Calculated properties

compound & space group & measured & functional & remark & result \\
\hline
NbCsRb2S4 & No. 121 & - & RS-DDH & - & calculated smallest direct gap 4.723 eV \\
Ta2O5 & No. 65 & Ta2O5 (Pmmm): volume 12.73 Å³/atom (diffraction) & DFT-HSE06 & - & volume 14 Å³ per atom \\
As2OSe2 & No. 4 & - & HISS & - & calculated band gap 1.4 eV \\
Pb2AlFe4V & No. 166 & - & DFT-r2SCAN & - & formation energy 0.6 eV per atom \\
ScAsS2 & No. 15 & - & DFT-PBEsol & - & density of states within about 0.2 eV of the Fermi level 0.201 states/eV per atom \\
Sc3AlO6 & P-3m1 & - & DFT-PBEsol & - & hole mass (harmonic mean over directions) 0.890 m_e; shear modulus (Hill average) 47.40 GPa; Young's modulus (Hill average) 130.5 GPa; elastic constant C11 266.0 GPa; elastic constant C12 225.4 GPa \\
Ga3NO3 & No. 166 & - & DFT-r2SCAN & without LO-TO splitting & highest zone-center phonon frequency 788 cm⁻¹ \\
rhombohedral BiBaO3 & - & - & DFT-HSE06 & doubtful: the cell's symmetry or starting geometry may have kept it from a lower structure & calculated band gap 1.0 eV \\
ordered Mg0.2Hg0.8O & No. 82 & - & DFT-r2SCAN & - & volume 16 Å³ per atom \\
CaPdAgGa & R3m & - & TASK & - & density of states within about 0.2 eV of the Fermi level 0.427 states/eV per atom; mean Fermi velocity 7.962 10⁵ m/s \\
Al4RhCaSi2 & No. 123 & - & DFT-r2SCAN & - & resistivity from phonons at 300 K (in the basal plane) 21.85 μΩ cm; resistivity from phonons at 300 K (along c) 45.80 μΩ cm; electron-phonon coupling constant λ 0.251; electrons' mean free path at 300 K 12.68 nm \\
RbZnSbCl6 & P312 & - & r²SCAN+rVV10 & - & mean electron effective mass 1.26 electron masses \\